tetragonal W-Ru-Al compound WRu4Al3 (I4/mmm, no. 139), -1.5% uniaxial strain along [100]
functional: MACE-MPA-0 (machine-learned potential)
uniaxial stress, positive in tension: -5.605 GPa

tetragonal Ti-Mo-Al compound Ti5Mo4Al (P4/mmm, no. 123)
functional: PBEsol
calculated band gap: 0.0 eV

triclinic CsSnTeS2 (P1, no. 1)
functional: MS-B86bl
calculated smallest direct gap: 1.527 eV

tetragonal calcium iridium arsenide (CaIr2As2) (I4/mmm, no. 139), on the lattice of SrIr2As2
functional: PBEsol
calculated band gap: 0.0 eV

high-temperature hexagonal BaAl2O4, -1.5% uniaxial strain along [0001]
functional: PBEsol
volume: 15 Å³/atom
experimental value: unstrained BaAl2O4 (P6322): volume = 14.88 Å³/atom (diffraction)

cubic barium zirconium lead oxide (Ba4Zr3PbO12) (Im-3m, no. 229)
functional: PBEsol
volume: 15 Å³/atom

MnCoTe (F-43m)
functional: PBEsol
volume: 16 Å³/atom

hexagonal Hf-Cu-Sn compound HfCuSn (P6_3mc, no. 186), +2% uniaxial strain along [1-100]
functional: r2SCAN
mean transverse strain: -0.613 %

trigonal Ba3As6N8O6 (P-3, no. 147)
functional: MGGAC
remark: doubtful
hole mass (harmonic mean over directions): 2.081 m_e

V2AlC MAX phase, -3% uniaxial strain along [11-20]
functional: HSE06
lowest optical phonon at the zone centre (negative if imaginary): 114.2 cm⁻¹

PbCd4Te2Se3 (Cm)
functional: r2SCAN
mean electronic relative permittivity: 7.213
long-wavelength refractive index (mean over directions): 2.686

rhombohedral CsNS3 (R3m, no. 160)
functional: r2SCAN
volume: 29 Å³/atom

orthorhombic indium sulfide (InS) (Pnnm, no. 58), +0.8% biaxial strain in the (001) plane
functional: PET-MAD-S 1.6+D3(BJ) (machine-learned potential)
energy relative to the unstrained cell: 0.954 meV/atom
mean in-plane stress, positive in tension: 0.784 GPa

tetragonal ruthenium silicide (Ru2Si3) (I4/mmm, no. 139)
functional: r2SCAN
density of states within about 0.2 eV of the Fermi level: 0.404 states/eV per atom
spin polarisation near the Fermi level: -14.89 %
largest spin moment on one atom: 0.583 μB

orthorhombic ordered Hf0.5Zr0.5O2 (Cmmm, no. 65), at 12 GPa
functional: revM06
calculated smallest direct gap: 7.603 eV

WSnO4 (Pnna), +1% biaxial strain in the (001) plane
functional: HSE06
volume: 14 Å³/atom
experimental value: unstrained WSnO4 (Pnna): volume = 13.65 Å³/atom (diffraction)

monoclinic ordered Ba0.5Sr0.5Ca2P2 (C2/m, no. 12)
functional: HSE06
mean distance from Ba to its 6 nearest neighbours: 3.362 Å
mean distance from Sr to its 6 nearest neighbours: 3.336 Å

tetragonal Ba3SiSe5 (I4/mcm, no. 140)
functional: MACE-MPA-0+D3(BJ) (machine-learned potential)
lowest optical phonon at the zone centre (negative if imaginary): 35.32 cm⁻¹

AlInWO6 (P312), -2% biaxial strain in the (10-10) plane
functional: WC
calculated smallest direct gap: 2.611 eV

CuAgCdSnS4 (I-4)
functional: GAM
hole mass (harmonic mean over directions): 0.344 m_e
shear modulus (Hill average): 19.73 GPa
Young's modulus (Hill average): 51.86 GPa
elastic constant C11: 64.36 GPa
elastic constant C12: 40.81 GPa

orthorhombic LuGeNO2 (Imma, no. 74)
functional: r2SCAN
volume: 11 Å³/atom

orthorhombic ordered Na2AgP0.5Sb0.5 (Amm2, no. 38)
functional: PBEsol
formation energy: -0.3 eV/atom

orthorhombic lead aluminum niobium oxide (Pb2AlNbO6) (Pmm2, no. 25)
functional: PBEsol
transverse speed of sound in a polycrystal: 3.234 km/s
elastic Debye temperature: 465.6 K

monoclinic strontium tungsten oxide (Sr2WO5) (C2/c, no. 15)
functional: r2SCAN
formation energy: -2.9 eV/atom

orthorhombic rubidium potassium gold arsenide (RbKAuAs) (Ama2, no. 40), at 3 GPa
functional: DD-RSH-CAM
calculated band gap: 2.0 eV

CaMg5P4 (P-3m1)
functional: vdW-DF3-opt2
volume: 20 Å³/atom

SrCaSSe (R3m)
functional: PBEsol
lowest optical phonon at the zone centre (negative if imaginary): 120.6 cm⁻¹
mean electronic relative permittivity: 5.350
long-wavelength refractive index (mean over directions): 2.313
birefringence (extraordinary less ordinary index): -0.002

trigonal ZrSn3SSe7 (P3m1, no. 156)
functional: optB88-vdW
formation energy: -0.6 eV/atom

trigonal CsMgSbBr6 (P312, no. 149), at 6 GPa
functional: PBEsol
calculated smallest direct gap: 2.344 eV

tetragonal Sc-Pt-Pd compound ScPt2Pd (P4/mmm, no. 123)
functional: HSEsol
volume: 15 Å³/atom

hexagonal TiSiC2 (P6_3mc, no. 186)
functional: HSE06
calculated smallest direct gap: 1.711 eV

rhombohedral ordered Mg0.25Cd0.25Zn0.5Se (R3m, no. 160), on the lattice of MgCdZn2S4
functional: r2SCAN
mean distance to the nearest neighbour: 2.385 Å
mean distance from the Se site to its 4 nearest neighbours: 2.420 Å